formula	space group	system	functional	calculated band gap Eg [eV]	experiment
LaOSe	Cmce	-	r2SCAN+rVV10	0.90	-
Cs2Se	Fm-3m, cubic	-	rev-vdW-DF2	1.57	-
HfLu2Se4S	C2/m, monoclinic	-	HSE06 hybrid DFT	1.43	-
WSb2O6	Fmm2, orthorhombic	-	HSE06 hybrid DFT	3.21	WSb2O6 (P-1): band gap 2.38 eV (nanostructure, UV-vis absorption edge of a suspension)
AlSr2BaO4F	I4/mcm, tetragonal	-	r2SCAN meta-GGA	5.18	-
Pt2RbS2	P-6m2, hexagonal	-	HSEsol	2.10	-
As2O3	P321, trigonal	-	HSE06+D3	3.94	As2O3 (phase not stated): band gap 4.0 eV
RhNbO4	I41md	-	evGW0	1.96	-
MnNa2F4	P4122, tetragonal	-	r2SCAN meta-GGA	2.61	-
NbLiRb2S4	Fddd, orthorhombic	start: HSE06	GW (G0W0@HSE06)	4.41	-
HgPtCs2	P-3m1, trigonal	-	HSE06 hybrid DFT	0.00	-
C5H8O4Se3	P1, triclinic	-	r2SCAN+D4	2.25	-
Fe2Ca2Si2N	C2/m, monoclinic	-	r2SCAN meta-GGA	0.00	-
PbZnCu4Mg2	P63/mmc, hexagonal	-	r2SCAN meta-GGA	0.00	-
xenotime-type LuPO4	-	-	PBE0	8.75	band gap 8.27 eV (approximate value)
Ti3YN5	Cm, monoclinic	-	r2SCAN meta-GGA	1.61	-
NbTl3S4	I-43m, cubic	-	HSE06 hybrid DFT	3.18	band gap 2.58 eV
NaMgF3	Pm-3m	-	DD-r2SCANH	12.74	-
Ba2TiReO6	R-3m	-	r2SCAN+U	0.58	-
NaLi2BN2	Pnnm	-	r2SCAN meta-GGA	3.07	-
BaO2	Cmcm, orthorhombic	-	HSE06 hybrid DFT	4.24	-
Be2NaF5	Cc, monoclinic	start: r²SCAN	GW (G0W0@r2SCAN)	12.51	-
TlBaPO4	Pnma	-	HSEsol	5.30	-
chalcopyrite ZnSiSb2	-	-	HSE06 hybrid DFT	1.15	-